First-principles data

Crystal; Space group; System; Functional; Volume [Å³/atom]; measured
Co2YGe2; I4/mmm, #139; under biaxial strain of -1.5% in the (001) plane; BEEF-vdW; 15.7; -
rock-salt BaSe; Fm-3m; -; PET-OMAD-S (machine-learned potential); 35.3; volume = 35.94 Å³/atom (diffraction)
TaZrC2; P-3m1, #164; -; HSE; 11.9; -
ordered Zn0.5Cd0.5S; P-4m2, #115; -; PET-OMAD-S (machine-learned potential); 21.8; -
In2S3; C2/m, #12; under biaxial strain of +3% in the (001) plane; LDA; 23.2; unstrained In2S3 (R-3c): volume = 21.83 Å³/atom (diffraction)
ZnNiV4; P4/mmm, #123; -; HSEsol; 12.3; -
PbInSb2; R-3m, #166; -; LAK; 32.4; -
Sn2Pb3MgS6; P3m1, #156; -; r²SCAN; 24.4; -
GaZn2PN4; I-4, #82; under biaxial strain of +3% in the (001) plane; GGA-PBEsol; 10.8; -
InSe; I4/mmm, #139; -; rev-vdW-DF2; 25.2; -
In4SiO8; C2/m, #12; -; r²SCAN; 13.0; -
Ca2SiTe4; I-42m, #121; -; AM05; 38.2; -
Al7P6As; R3m; -; r²SCAN; 20.9; -
WGe; P213, #198; [111] axis strained uniaxially by -1.5%; r²SCAN; 15.2; -
Zn2CdSeTe2; P2, #3; [010] axis strained uniaxially by +1.2%; GGA-PBEsol; 25.1; -
Bi4YLa3; Cmmm, #65; -; PET-OMat-S (machine-learned potential); 35.7; -
Mg2Si2PSb3; C2; -; HSEsol; 26.9; -
Al2AuNb; P4/mmm, #123; under biaxial strain of +2% in the (100) plane; HSE; 16.4; -
Au2Ag2In3Sn5; Fmm2; -; PET-MAD-S 1.6 (machine-learned potential); 24.9; -
ordered CdSiP0.5As1.5; C2, #5; -; r2SCAN+SOC; 23.2; -
AlGaNP; R3m, #160; under biaxial strain of -1% in the (0001) plane; r²SCAN; 15.3; -
Cu3Te2; R32, #155; -; PET-OMat-S (machine-learned potential); 20.0; -
Cd3SeTe2; C2/c, #15; -; PET-OMat-S (machine-learned potential); 27.6; -
Cd3BeSeTe3; R3m, #160; -; GGA-PBEsol; 29.8; -